DFT results

Compound	Case	Functional	Remark	Ionization energy [eV]	measured
3R-MoS₂	nanosheet, 2 monolayers	r2SCAN meta-GGA	doubtful	5.60	MoS2 (2H monolayer, P63/mmc): ionisation energy = 6.02 eV (monolayer, UPS)